Calculations on ZrPtSi (F-43m) (on the lattice of TiPtSi) with DFT-PBE yield a static dielectric constant of 19. With DFT-PBEsol, we obtain for rhombohedral Sn3SiO8 (R-3) ((0001) in-plane biaxial strain of +0.8%) (remark: doubtful) a static dielectric constant of 26. With DFT-PBEsol, we obtain for orthorhombic GeSiO4 (Cmmm) (+1.5% uniaxial strain parallel to [100]) a static dielectric constant of 13. Calculations on SrCeO3 (P3m1) (-3% biaxial strain in the (0001) plane, other dimensions held) with DFT-PBE yield a static dielectric constant of 21. Calculations on trigonal LuF3 (P-3m1) with DFT-PBEsol yield a static dielectric constant of 11. When LuF3 (Pnma) is measured, the static permittivity is 16.11 (along c, 295 K, polarized infrared reflectance). Calculations on triclinic GaScGeSiO7 (P1) ((001) in-plane biaxial strain of -1%) with DFT-r2SCAN yield a static dielectric constant of 11. Calculations on trigonal AlIn2ScN4 (P3m1) with DFT-PBEsol (remark: doubtful) yield a static dielectric constant of 12. Calculations on rock-salt NaCl with DFT-PBEsol yield a static dielectric constant of 6. In experiments on NaCl (Fm-3m), the static permittivity is 6.1 (single crystal, 293 to 298 K, at 1 kHz). Calculations on H-LaBO3 (P2_1/m) (-1% uniaxial strain parallel to [001]) with DFT-PBE yield a static dielectric constant of 17. Experimentally, unstrained LaBO3 (Pnma) has a static permittivity of 12.5 (ceramic, microwave frequency, sintered at about 1200 C). Calculations on 2H-SnS2 (under biaxial strain of -2.4% in the (0001) plane, other dimensions fixed) with PBE+D3(BJ) yield a static dielectric constant of 15. Experiment gives unstrained SnS2 (P-3m1) a static permittivity of 17.8 (in the basal plane, infrared reflectivity). With DFT-PBEsol, we obtain for BaAl2B2O7 (R32) (+1.5% biaxial strain in the (0001) plane) a static dielectric constant of 6. Calculations on hexagonal H4NF (P6_3mc) ((0001) in-plane biaxial strain of +1%) with DFT-r2SCAN yield a static dielectric constant of 4.